DFT (PBE) gives CoNiAl intermetallic (I4mm, No. 107) a lattice constant a of 2.839 Å, a lattice constant c of 8.650 Å, a density of 6.887 g/cm³, a mean distance to the nearest neighbour of 2.463 Å, a shortest distance from Al to its first shell of neighbours of 2.461 Å and a longest distance from Al to its first shell of neighbours of 2.468 Å.
DFT (r2SCAN) gives Cu15Al4 (P4/mmm) (-1% biaxial strain in the (001) plane) a lattice constant a of 3.587 Å, a lattice constant c of 18.05 Å, a density of 7.588 g/cm³, a mean distance to the nearest neighbour of 2.505 Å, a shortest distance from Cu to its first shell of neighbours of 2.417 Å and a longest distance from Cu to its first shell of neighbours of 2.586 Å.
DFT (PBE) gives AuTe2Cl (Cmcm, No. 63) (uniaxial strain ∥ [100]: +1%) a lattice constant a of 4.157 Å, a lattice constant b of 12.54 Å, a lattice constant c of 8.722 Å, a density of 7.125 g/cm³, a mean distance to the nearest neighbour of 2.854 Å and a shortest distance from Cl to its first shell of neighbours of 3.244 Å. In the lab, AuTe2Cl (Cmcm) shows a = 4.02, b = 11.867, c = 8.773 Å (diffraction, on the paper's own axes).
DFT (PBE) gives BaZrS2 (R-3m) (+1.5% uniaxial strain along [1-100]) a lattice constant a of 3.980 Å, a lattice constant c of 20.84 Å, a density of 5.150 g/cm³, a mean distance to the nearest neighbour of 2.775 Å, a shortest distance from S to its first shell of neighbours of 2.668 Å and a longest distance from S to its first shell of neighbours of 2.680 Å.
DFT-LDA gives BaSrHf2O6 (Amm2) a lattice constant a of 8.196 Å, a lattice constant b of 5.796 Å, a lattice constant c of 5.796 Å, a density of 8.177 g/cm³ and a mean distance to the nearest neighbour of 2.209 Å.
DFT (PBE) predicts that filled skutterudite NaFe4Sb12 has a lattice constant a of 9.204 Å, a density of 7.273 g/cm³, a mean distance to the nearest neighbour of 2.611 Å, a shortest distance from Sb to its first shell of neighbours of 2.561 Å and a longest distance from Sb to its first shell of neighbours of 2.561 Å. In the lab, it shows a = 9.176 Å (skutterudite).
DFT (r2SCAN) predicts that the zirconium tungsten molybdenum nitride ZrWMo4N6 (P3m1, No. 156) (uniaxial strain ∥ [1-100]: +3%) has a lattice constant a of 2.945 Å, a lattice constant c of 17.14 Å, a density of 9.765 g/cm³, a mean distance to the nearest neighbour of 2.183 Å, a shortest distance from N to its first shell of neighbours of 2.162 Å and a longest distance from N to its first shell of neighbours of 2.313 Å.
DFT (PBEsol) gives NbWCo6 (P-6m2) a lattice constant a of 5.064 Å, a lattice constant c of 4.062 Å, a density of 11.60 g/cm³ and a mean distance to the nearest neighbour of 2.451 Å.
DFT (PBE) gives the lead hafnium tin oxide Pb3HfSn2O9 (P4/mmm, No. 123) (under 5 GPa) a lattice constant a of 4.102 Å, a lattice constant c of 12.23 Å, a density of 9.536 g/cm³, a mean distance to the nearest neighbour of 2.210 Å, a shortest distance from Sn to its first shell of neighbours of 2.028 Å and a longest distance from Sn to its first shell of neighbours of 2.051 Å.
DFT (PBE) predicts that Sn6GeSi9 (R3m) has a lattice constant a of 4.190 Å, a lattice constant c of 82.38 Å, a density of 4.128 g/cm³, a mean distance to the nearest neighbour of 2.476 Å, a shortest distance from Si to its first shell of neighbours of 2.361 Å and a longest distance from Si to its first shell of neighbours of 2.587 Å.
DFT (PBEsol) gives Co2Pd intermetallic (P-6m2, No. 187) a lattice constant a of 2.596 Å, a lattice constant c of 12.33 Å, a density of 10.35 g/cm³ and a mean distance to the nearest neighbour of 2.507 Å.
DFT (PBEsol) gives Cd2AsBr (P3m1, No. 156) (ε_biax = +1% in the (0001) plane) a lattice constant a of 4.487 Å, a lattice constant c of 7.072 Å, a density of 5.112 g/cm³, a mean distance to the nearest neighbour of 2.638 Å, a shortest distance from Cd to its first shell of neighbours of 2.540 Å and a longest distance from Cd to its first shell of neighbours of 2.596 Å.
DFT (PBEsol) predicts that MnFeNi2 intermetallic (Pmm2, No. 25) has a lattice constant a of 2.444 Å, a lattice constant b of 7.113 Å, a lattice constant c of 7.337 Å, a density of 8.911 g/cm³, a mean distance to the nearest neighbour of 2.428 Å and a shortest distance from Fe to its first shell of neighbours of 2.434 Å.
DFT (PBE) gives TiSiO4 (Cmmm) (+0.5% biaxial strain in the (001) plane) a lattice constant a of 6.326 Å, a lattice constant b of 6.392 Å, a lattice constant c of 2.795 Å, a density of 4.113 g/cm³, a mean distance to the nearest neighbour of 1.843 Å and a shortest distance from Ti to its first shell of neighbours of 1.924 Å.
DFT (PBEsol) gives MgTiCo6C2 (P4/mmm) a lattice constant a of 3.710 Å, a lattice constant c of 7.456 Å, a density of 7.278 g/cm³, a mean distance to the nearest neighbour of 2.001 Å, a shortest distance from Ti to its first shell of neighbours of 2.552 Å and a longest distance from Ti to its first shell of neighbours of 2.623 Å.
DFT (PBE) predicts that La2CoIn5Ga5 (I-4m2) has a lattice constant a of 4.541 Å, a lattice constant c of 30.02 Å, a density of 6.756 g/cm³, a mean distance to the nearest neighbour of 2.778 Å, a shortest distance from In to its first shell of neighbours of 2.790 Å and a longest distance from In to its first shell of neighbours of 3.211 Å.
DFT (r2SCAN) gives RbNiCl3 (P63/mmc) a lattice constant a of 6.968 Å, a lattice constant c of 5.884 Å, a density of 3.362 g/cm³, a mean distance to the nearest neighbour of 2.619 Å, a shortest distance from Ni to its first shell of neighbours of 2.402 Å and a longest distance from Ni to its first shell of neighbours of 2.402 Å. When RbNiCl3 (P63/mmc) is measured, a = 6.95, c = 5.9 Å (298 K).
DFT (PBEsol) predicts that NiAs-type MoN (ε_biax = +1.6% in the (11-20) plane) has a lattice constant a of 2.857 Å, a lattice constant c of 5.736 Å, a density of 9.130 g/cm³, a mean distance to the nearest neighbour of 2.175 Å, a shortest distance from N to its first shell of neighbours of 2.175 Å and a longest distance from N to its first shell of neighbours of 2.182 Å. Experiment gives unstrained MoN (hexagonal) a density of 9.18 g/cm³ (theoretical (full) density).
DFT (PBEsol) predicts that Mn2IrCo (C2/m) (+3% biaxial strain in the (001) plane) (remark: not the ground state) has a lattice constant a of 8.560 Å, a lattice constant b of 2.637 Å, a lattice constant c of 4.243 Å, a density of 12.79 g/cm³, a mean distance to the nearest neighbour of 2.455 Å and a shortest distance from Mn to its first shell of neighbours of 2.411 Å.
DFT (PBEsol) gives the niobium zirconium titanium oxide NbZrTi2O8 (P-4m2, No. 115) a lattice constant a of 3.467 Å, a lattice constant c of 10.20 Å, a density of 5.522 g/cm³ and a mean distance to the nearest neighbour of 1.971 Å.
PBE+D3(BJ) predicts that SrSbSe2F (P4/nmm) has a lattice constant a of 4.076 Å, a lattice constant c of 14.27 Å, a density of 5.412 g/cm³, a mean distance to the nearest neighbour of 2.599 Å, a shortest distance from Sb to its first shell of neighbours of 2.549 Å and a longest distance from Sb to its first shell of neighbours of 2.549 Å. In the lab, it shows a = 4.193, c = 14.214 Å (powder diffraction).
rev-vdW-DF2 gives W3MoSe5Te3 (P3m1) a lattice constant a of 3.386 Å, a lattice constant c of 26.95 Å, a density of 8.841 g/cm³, a mean distance to the nearest neighbour of 2.611 Å, a shortest distance from W to its first shell of neighbours of 2.563 Å and a longest distance from W to its first shell of neighbours of 2.716 Å.
DFT (PBEsol) gives MnFe3 intermetallic (Pm-3m, No. 221) (remark: doubtful) a lattice constant a of 3.416 Å, a density of 9.269 g/cm³, a mean distance to the nearest neighbour of 2.415 Å, a shortest distance from Mn to its first shell of neighbours of 2.415 Å and a longest distance from Mn to its first shell of neighbours of 2.415 Å.
DFT (PBE) gives MnFe4Co3 intermetallic (Cmm2, No. 35) (ε_biax = -0.75% in the (001) plane) a lattice constant a of 2.789 Å, a lattice constant b of 4.005 Å, a lattice constant c of 16.17 Å, a density of 8.368 g/cm³, a mean distance to the nearest neighbour of 2.440 Å and a shortest distance from Fe to its first shell of neighbours of 2.440 Å.